Calculated properties

Calculations on In2GaSb2As in No. 156 with GGA-PBEsol yield a mean atomic volume of 30.5 Å³/atom. Calculations on LiAuTe in P63/mmc with r2SCAN+SOC yield a mean atomic volume of 23.8 Å³/atom. Calculations on NbN in P63mc with r²SCAN yield a mean atomic volume of 13.1 Å³/atom. Measurements on NbN (Fm-3m) find a volume of 10.57 Å³/atom (diffraction). With MACE-MPA-0 (machine-learned potential), we obtain for CaZn3O4 in No. 6 a mean atomic volume of 13.7 Å³/atom. With PET-OMAD-S (machine-learned potential), we obtain for defect chalcopyrite zinc indium selenide (ε_biax = -1% in the (001) plane) a mean atomic volume of 26.2 Å³/atom. In the lab, unstrained ZnIn2Se4 (I-4) shows a volume of 26.60 Å³/atom (diffraction). With RPBE, we obtain for cuprous tetrachloroaluminate in No. 65 (P = 6 GPa) a mean atomic volume of 19.7 Å³/atom. In the lab, CuAlCl4 (Pna21) at ambient pressure shows a volume of 25.06 Å³/atom (293 K, diffraction). With PET-OMat-S (machine-learned potential), we obtain for AuCuNiSn in Pmn21 (-0.5% uniaxial strain along [001]) a mean atomic volume of 15.4 Å³/atom. With optB86b-vdW, we obtain for ThPt2Si2 in No. 129 (ε_biax = -3% in the (001) plane) a mean atomic volume of 17.6 Å³/atom. Calculations on NaPdPSe4 in No. 140 (ε_biax = -1% in the (100) plane) with PET-OMAD-S (machine-learned potential) yield a mean atomic volume of 25.5 Å³/atom. Calculations on Sn2GeSi2 in Imm2 with r²SCAN yield a mean atomic volume of 26.1 Å³/atom. Calculations on TiSi3O8 in No. 143 (P = 1.5 GPa) with r²SCAN yield a mean atomic volume of 16.4 Å³/atom. With PET-OMat-S (machine-learned potential), we obtain for Pd5In3 in No. 55 (ε_biax = +0.5% in the (010) plane) a mean atomic volume of 17.3 Å³/atom. Measurements on unstrained Pd5In3 (Pbam) find a volume of 16.35 Å³/atom (diffraction). Calculations on Cs4BiTaBr12 in No. 164 with GGA-PBE yield a mean atomic volume of 42.6 Å³/atom. With EAM (force field), we obtain for CoCuAl in No. 156 (remark: doubtful: it relaxed to a cell whose proportions differ from the given one's by over 8%) a mean atomic volume of 13.1 Å³/atom. With GGA-PBEsol, we obtain for HgAl2S4 in No. 82 a mean atomic volume of 22.2 Å³/atom. When it is measured, the volume is 22.07 Å³/atom (diffraction). With GGA-PBE, we obtain for GaAlAs2 in P3m1 a mean atomic volume of 23.7 Å³/atom. With PET-OMAD-S+D3(BJ) (machine-learned potential), we obtain for wurtzite InSb in P63mc a mean atomic volume of 33.3 Å³/atom. Experimentally, InSb (F-43m) has a volume of 34.12 Å³/atom (diffraction). Calculations on ZrSi2O6 in C222 with PET-OMAD-S (machine-learned potential) yield a mean atomic volume of 17.1 Å³/atom. With LAK, we obtain for TiZrN2 in P-6m2 a mean atomic volume of 11.1 Å³/atom. Calculations on Cu2NiAl in No. 225 with GGA-PBEsol yield a mean atomic volume of 11.7 Å³/atom. Calculations on cubic perovskite CdTiO3 in Pm-3m with SevenNet-l3i5 (machine-learned potential) yield a mean atomic volume of 11.7 Å³/atom. When it is measured, the volume is 10.55 Å³/atom (diffraction). Calculations on cubic caesium lead triiodide with RPBE yield a mean atomic volume of 56.4 Å³/atom. In experiments on CsPbI3 (Pnma), the volume is 44.51 Å³/atom (295 K, diffraction). Calculations on Hg5S3Se2 in No. 160 with PBEsol+D3 yield a mean atomic volume of 26.5 Å³/atom. Calculations on 2H delafossite silver aluminium oxide with PBEsol+D3(BJ) yield a mean atomic volume of 10.8 Å³/atom. In experiments on it, the volume is 11.09 Å³/atom (diffraction).